Simulation summary

| Formula | Symmetry | Case | Method | Remark | Result | experiment |
|---|---|---|---|---|---|---|
| In₅P₄Sb | R3m | biaxially strained by -2% in the (0001) plane | PET-OMat-S (machine-learned potential) | - | E(ε) − E(0) 7.684 meV per atom; average in-plane normal stress (+ tensile, − compressive) -2.227 GPa | - |
| WMo₃S₈ | Pmm2 | - | PET-OMat-S+D3(BJ) (machine-learned potential) | - | isotropic shear modulus μ (Hill approximation) 36.71 GPa; Hill-averaged Young's modulus 91.29 GPa; Voigt-Reuss-Hill Poisson ratio ν_VRH 0.243 | - |
| MgAg2Cd | Fm-3m | - | DFT-r2SCAN | - | cell volume per atom 18.3 A^3/atom | volume 18.29 Å³/atom (diffraction) |
| α-WO₃ | P4/ncc | at p = 8 GPa | HSE06@PBE | - | calculated energy band gap 2.93 eV | WO3 (phase not stated) at ambient pressure: band gap 2.8 eV (orthorhombic) |
| CdZn2Se3 | P3m1 | P3m1 order with 33% unlike pairs | MACE-MPA-0+D3(BJ) (machine-learned potential) | - | cell volume per atom 24.8 A^3/atom | - |
| Ge4Sn | I-4m2 | - | DFT-r2SCAN | - | calculated energy band gap 0.00 eV | - |
| ScPb₂PS₆ | Fm-3m | - | LAK | - | density of states within about 0.2 eV of the Fermi energy 0.341 states/eV per atom | - |
| GeSc₂Se₂Te₂ | Imm2 | +1% strain along the [010] axis, no transverse cell relaxation | DFT-PBEsol | - | mean nearest-neighbour distance 2.699 Å; shortest bond length from Sc to its first coordination sphere 2.606 Å; largest Sc–ligand distance in the first coordination shell 2.910 Å | - |
| fluorite-type AuIn₂ | - | biaxially strained by +0.5% in the (001) plane | DFT-PBEsol | - | density of states within about 0.2 eV of the Fermi energy 0.348 states/eV per atom; average electron speed at the Fermi level 11.36 10⁵ m/s; E(ε) − E(0) 0.253 meV per atom; average in-plane normal stress (+ tensile, − compressive) 0.510 GPa | - |
| Al₂Cu | P-3m1 | - | DFT-r2SCAN | - | cell volume per atom 14.3 A^3/atom | Al2Cu (I4/mcm): volume 14.96 Å³/atom (diffraction) |
| LaScO₃ | P3m1 | - | DFT-r2SCAN | - | calculated energy band gap 3.90 eV | LaScO3 (Pnma): band gap 6.0 eV (onset of optical conductivity) |
| W₃Mo₂ | Fmmm | biaxially strained by +1% in the (001) plane | revTPSS | - | density of states within about 0.2 eV of the Fermi energy 0.501 states/eV per atom | - |
| KBiZr2O6 | P4/mmm | - | DFT-PBE | - | cell volume per atom 14.4 A^3/atom | - |
| Sr₂RuNbO₆ | P4/mcc | - | DFT-PBE | doubtful: it includes the strain energy of another functional's geometry | ΔE relative to the I4/m configuration 15.71 meV per atom | - |
| CaCd₃Zn₂S₆ | P3m1 | - | DFT-PBEsol | - | direction-averaged hole mass mh (harmonic mean) 0.563 m₀ | - |
| BaK2S2 | P-3m1 | - | GW (G0W0@PBE) | - | calculated energy band gap 4.23 eV | - |